Simulation summary

According to HSE06, V2Nb3N5 in P-6m2 has a calculated band gap of 0.00 eV.
According to BEEF-vdW, VS₂ in P6₃mc, No. 186 (remark: doubtful: it relaxed to a cell whose proportions differ from the given one's by over 8%) has a calculated band gap of 0.00 eV.
At the RS-DDH level, IrLiRb₂Br₆ in P3̄m1, No. 164 shows a calculated band gap of 4.21 eV.
According to r2SCAN, AlGa₃Sb₂As₂ in Pm, No. 6 has a calculated band gap of 0.47 eV.
According to PBEsol, zinc-blende BeS (under biaxial strain of -1% in the (110) plane) has a calculated band gap of 2.78 eV. As measured, unstrained BeS (F-43m) has a band gap of 5.5 eV.
At the evGW@r2SCAN level, CdZnSSe in Cm, No. 8 (at p = 0.5 GPa) shows a calculated band gap of 2.60 eV. Experimentally, Cd0.5Zn0.5S0.5Se0.5 (wurtzite, P63mc) has a band gap of 2.43 eV (film, 300 K, optical transmission).
At the r2SCAN level, PtTa in Pmma, No. 51 (+1% uniaxial deformation along [001]) shows a calculated band gap of 0.00 eV. As measured, unstrained PtTa (phase not stated) has a band gap of 0 eV (a metal, no gap).
At the HSE06 level, zinc-blende AlP shows a calculated band gap of 2.34 eV. As measured, AlP (F-43m) has a band gap of 2.42 eV (zincblende, 300 K, indirect).